Computed values

compound  space group  case  method  result  observed
MgOHF  P-3m1  -  r2SCAN+rVV10  volume 9.2 Å3/atom  MgOHF (Pnma): volume 9.10 Å³/atom (diffraction)
IrHo  Pm-3m  -  r2SCAN  crystal density 15.27 g/cm3; E<sub>hull</sub> (compound itself excluded from the hull) -22 meV atom⁻¹; total DOS at the Fermi energy 0.27 per eV per atom  -
Pd<sub>6</sub>Ba<sub>9</sub>O<sub>2</sub>  P-62m  -  r2SCAN  bulk elastic modulus 32 GPa  -
Ni<sub>2</sub>ScB<sub>2</sub>C  I4/mmm  -  r2SCAN  total magnetic moment per atom 0.00 Bohr magnetons per atom  -
inverse Heusler CoFe<sub>2</sub>Si  F-43m  (110) surface plane, slab: large  BEEF-vdW, on RPBE's structures  BEEF-vdW hydrogen adsorption energy E<sub>ads</sub> -0.61 eV; BEEF-vdW nitrogen adsorption energy E<sub>ads</sub> -0.51 eV; E<sub>ads</sub>(H) − E<sub>ads</sub>(N) (BEEF-vdW) -0.10 eV  -
InTe  P6<sub>3</sub>/mmc  -  r2SCAN  bulk elastic modulus 16 GPa  InTe (I4/mcm): bulk modulus 28.7 GPa (high-pressure diffraction)
BeCuAgSiTe<sub>4</sub>  I-4  -  HSE06+D3  total magnetic moment per atom 0.00 Bohr magnetons per atom  -
AlZnMgAgTe<sub>4</sub>  I-4  -  r2SCAN  formation energy per atom -0.62 eV/atom  -
HfGa<sub>2</sub>Se<sub>4</sub>  R3m  -  r2SCAN  crystal density 5.78 g/cm3; E<sub>hull</sub> (compound itself excluded from the hull) 0 meV atom⁻¹; cohesive energy 4.23 eV/atom  -
WHf<sub>2</sub>C<sub>3</sub>  P6<sub>3</sub>/mmc  (10-12) surface plane  r2SCAN  surface energy γ 2.91 J m-2  -
Mg7Ge9O24  R3  -  r2SCAN  bulk elastic modulus 179 GPa  -
beta-TiAl<sub>2</sub>O<sub>5</sub>  -  -  r2SCAN  volume 10.2 Å3/atom  -
Sc37Si30S7  Cmmm  -  r2SCAN  elongation of the Wulff shape 1.11; Wulff shape flatness 1.19; area fraction of the dominant facet family in the Wulff shape 58 %; average surface energy γ<sub>avg</sub> of the Wulff particle 1.09 J m-2; 5 nm particle formation energy -0.929 eV/atom; degree of sphericity of the equilibrium crystal habit 0.83  -
CsAg2I3  P21  -  r2SCAN  total magnetic moment per atom 0.00 Bohr magnetons per atom  -
tetragonal YLiF<sub>4</sub>  -  -  rVV10  total magnetic moment per atom 0.00 Bohr magnetons per atom  -
TaTi<sub>3</sub>Si<sub>4</sub>  Pm  (210) surface plane, slab: large  BEEF-vdW, on RPBE's structures  BEEF-vdW hydrogen adsorption energy E<sub>ads</sub> -0.02 eV  -
Na<sub>2</sub>GeS<sub>3</sub>  P2<sub>1</sub>/c  -  r2SCAN+rVV10  volume 22.8 Å3/atom  -
Sr<sub>4</sub>GeTe<sub>2</sub>  Pnma  -  r2SCAN+rVV10  total magnetic moment per atom 0.00 Bohr magnetons per atom  -
Nb7N9  P3121  -  r2SCAN  cohesive energy 6.67 eV/atom; total DOS at the Fermi energy 0.352 per eV per atom  -
Al<sub>4</sub>NiFe<sub>3</sub>  P4/mmm  -  r2SCAN  volume 12.2 Å3/atom  -
GeSi  P-3m1  (10-10) surface  r2SCAN  surface energy γ 1.14 J m-2  -
CuGaCl4  P-43n  -  HSE06  total magnetic moment per atom 0.00 Bohr magnetons per atom  -
Sn<sub>2</sub>AlLiF<sub>12</sub>  R-3  -  r2SCAN  r2SCAN-calculated ε<sub>inf</sub> 2.12  -
LiBiSc2Mo6O24  P21  -  HSE06  calculated VBM–CBM gap 2.53 eV  -
KH<sub>2</sub>S<sub>3</sub>  P1  -  r2SCAN+rVV10  volume 22.0 Å3/atom  -
Cd<sub>3</sub>Hg<sub>7</sub>AgGdTe<sub>4</sub>Se<sub>8</sub>  P1  -  r2SCAN+rVV10  volume 31.0 Å3/atom  -
Mn<sub>2</sub>BaAs<sub>2</sub>  I4/mmm  -  r2SCAN+rVV10  largest site-resolved magnetic moment 3.90 Bohr magnetons; magnetisation μ<sub>0M</sub> 0.00 T; min(E<sub>non</sub>-FM) − E<sub>FM</sub> -451 meV per magnetic atom  ordered moment 3.9 μB (ThCr2Si2 type, for Mn)
Nd2ZnO4  P42/ncm  -  the study of doping limits (r2SCAN, against HSE06's band edges)  upper limit of the Fermi level under n-type doping, measured down from the CBM 1.47 eV  -
Sn<sub>6</sub>InBiTe<sub>8</sub>  P4<sub>2</sub>/mmc  -  r2SCAN  calculated VBM–CBM gap 0.00 eV  -
BiKO<sub>3</sub>  Pnma  -  BEEF-vdW  total magnetic moment per atom 0.00 Bohr magnetons per atom  -
SnRu<sub>2</sub>Sc<sub>2</sub>Y<sub>2</sub>Ba  Cmcm  -  r2SCAN+rVV10  formation energy per atom -0.55 eV/atom  -
V<sub>7</sub>TaLu<sub>3</sub>SiO<sub>24</sub>  P1  -  HSE06  calculated VBM–CBM gap 2.58 eV  -